Calculated properties

Mg₆SeTe₅ in R3 (+2% biaxial strain in the (10-10) plane) was studied in PET-OMat-S (machine-learned potential), where its elastic strain energy equals 4.786 meV atom⁻¹ and its average in-plane normal stress (+ tensile, − compressive) equals 1.142 GPa.
γ''-NbNi₃ (-0.5% uniaxial strain along [110]) was studied in r2SCAN, where its lowest optical phonon frequency at Γ (imaginary shown as negative) equals 180.1 cm⁻¹.
ScSi₂W₂ in P4/mbm was studied in PBEsol, where its lowest optical phonon frequency at Γ (imaginary shown as negative) equals 75.57 cm⁻¹.
CdS (cadmium sulfide) in P6₃mc was studied in LDA, where its volume per atom equals 24.2 Å3/atom. Measurements on CdS (F-43m) find a volume of 24.81 Å³/atom (diffraction).
MoPt₂W in I4/mmm was studied in LDA (VWN) (remark: doubtful: it includes the strain energy of another functional's geometry), where its total-energy difference E − E_Pmm2 equals 64.80 meV atom⁻¹.
Within LDA, AgAlSnTe₄ in I4̄ is found to have a volume per atom of 31.6 Å3/atom.
Within HSE06, K3SbS2Se2 in Fmm2 is found to have a calculated band gap Eg of 2.91 eV.
Within HSE06, ZrTiCSe in P-6m2 is found to have a calculated band gap Eg of 0.00 eV.
H₂Mg₂O₃ in P3̄m1 was studied in HSE06+D3(BJ) (remark: without LO-TO splitting), where its top zone-centre optical mode equals 3955 cm⁻¹.
CuMg₃Pt₂ in P4/mmm was studied in HSE06, where its enthalpy of formation equals -0.69 eV atom⁻¹.
SnGe5 in Imm2 was studied in LDA, where its volume per atom equals 23.6 Å3/atom.
B₂HfZr in P4/mmm was studied in PBEsol, where its bulk elastic modulus equals 177 GPa.
Within HSE06, Mo₃W in Immm is found to have an electronic density of states near the Fermi level (within about 0.4 eV) of 0.432 states/eV per atom and a largest normal-mode wavenumber at the simulation cell's Brillouin-zone center of 283.1 cm⁻¹.
Within DD-RSH-CAM, CuGeNO in Pmc2₁ is found to have a calculated band gap Eg of 3.23 eV.
CGeSi₆ in R3m (+1.6% uniaxial strain along [1-100]) was studied in LDA, where its electronic density of states near the Fermi level (within about 0.2 eV) equals 0.037 states/eV per atom, its elastic strain energy equals 2.261 meV atom⁻¹ and its σ_uniaxial (tensile > 0) equals 2.583 GPa.
Zn2Cd4SeTe5 in P3m1 (-3% biaxial strain in the (0001) plane) was studied in PBEsol (remark: without LO-TO splitting), where its top zone-centre optical mode equals 221 cm⁻¹.